Simulation summary

Calculations on rhombohedral lithium metatantalate in R3̄c with r2SCAN yield a computed minimum direct band gap of 3.837 eV. When LiTaO3 (R3c) is measured, the smallest direct gap is 4.9 eV (298 K). With HSE06, we obtain for tetragonal CoIrRu₄Si₂ in P4̄m2 a computed electronic band gap of 0.00 eV. With PET-MAD-S 1.6 (machine-learned potential), we obtain for triclinic SnAg₂GeSi₂P₆ in P1 (ordering with P1 symmetry, 43% of pairs unlike) a ΔEf of -0.07 eV per atom. Calculations on tetragonal Mn₃Ta₅ in P4/mmm (uniaxially strained by +1.5% along [001]) with r2SCAN yield a density of states within about 0.2 eV of the Fermi energy of 0.316 states/eV per atom, a strain energy per atom of 3.273 meV/atom and a uniaxial tensile stress (negative in compression) of 4.648 GPa. Calculations on orthorhombic AuCoFeV in Pmmm with PET-OMat-S (machine-learned potential) (remark: without LO-TO splitting) yield a highest phonon wavenumber at q = 0 (without LO–TO splitting) of 238 1/cm. With MS-PBEl, we obtain for cubic nickel in Pm3̄n a volume of 10.8 Å3/atom. Experiment gives Ni (Fm-3m) a volume of 10.94 Å³/atom (diffraction). Calculations on hexagonal InTa₄C₂As in P6̄m2 with PBEsol yield a ΔEf of -0.56 eV per atom. Calculations on η2-CuAl with r2SCAN yield an a-axis length of 11.97 angstrom, a lattice constant b of 4.068 angstrom, a c-axis length of 6.825 angstrom, a density of 5.498 g/cm3, an average nearest-neighbor distance of 2.447 angstrom and a β angle of the conventional unit cell of 124.7 degrees. In the lab, it shows a density of 5.31 g/cm³ (η). Calculations on TaV2MoO6 in R3 (+1.6% biaxial strain in the (0001) plane, other dimensions held) with PBEsol+U yield a density of states within about 0.2 eV of the Fermi energy of 0.222 states/eV per atom, a spin polarisation in the vicinity of the Fermi level of -86.81 % and a maximum site-projected spin moment of 1.823 μB. Calculations on Co4PtFe in Pmm2 with SevenNet-0 (machine-learned potential) yield a lowest optical phonon frequency at Γ (imaginary shown as negative) of 75.83 1/cm. Calculations on monoclinic GaAl₂InSb₃As in Pm ((001) in-plane biaxial strain of +2%, no out-of-plane cell relaxation) with HSE06 yield a computed electronic band gap of 0.16 eV. With DD-PBE0, we obtain for triclinic C₁₈H₁₀Cl₂O₂S₂ in P1̄ (uniaxially strained by -1.5% along [100]) a computed electronic band gap of 2.90 eV. Measurements on unstrained C18H10Cl2O2S2 (P-1) find an optical gap of 2.08 eV (295 K, optical spectroscopy).